According to r2SCAN+D3(BJ)-ATM, the (001) surface of monoclinic Al2O3 in No. 14 (7.5 Å slab) has a CBM depth below vacuum of 3.76 eV. When Al2O3 (phase not stated) is measured, the electron affinity is 1.35 eV.
According to AM05, tetragonal TiSiO4 in No. 109 (remark: doubtful: it includes the strain energy of another functional's geometry) has a heat of formation of -2.78 eV atom⁻¹.
At the r2SCAN+SOC level, Hf_{Nb} (next to 4 Mo and 4 Rh) in orthorhombic Nb4Mo3Rh in No. 47 (1 of 16 replaced) (remark: doubtful: it includes the strain energy of another functional's geometry) shows a substitution energy E_sub of -0.52 eV.
At the AM05 level, NbGa5Se9 in P1 (middle pair) (remark: doubtful: it includes the strain energy of another functional's geometry) shows a pair binding energy (negative = bound) of 0.002 eV.
According to HSE06, tetragonal Au2AsPO8 in No. 81 has a heat of formation of -0.98 eV atom⁻¹.
According to r2SCAN, monoclinic ordered KScTe0.5Se0.5S in No. 8 has a calculated electronic band gap of 1.31 eV.
At the PBEsol level, Se_{In} (q = 0) in a sheet of InSbSSe2 (35-site supercell) (remark: doubtful: the cell isn't fully relaxed) shows an ionization potential (IP) of 4.73 eV.
At the r2SCAN+rVV10 level, monoclinic Sr2CrNbO6 in No. 12 (remark: not the ground state) shows a calculated largest energy gap near the Fermi level of 1.586 eV and a calculated E_gap (HOMO-LUMO) of 1.586 eV. In experiments on Sr2CrNbO6 (Fm-3m), the band gap is 2.36 eV (diffuse reflectance).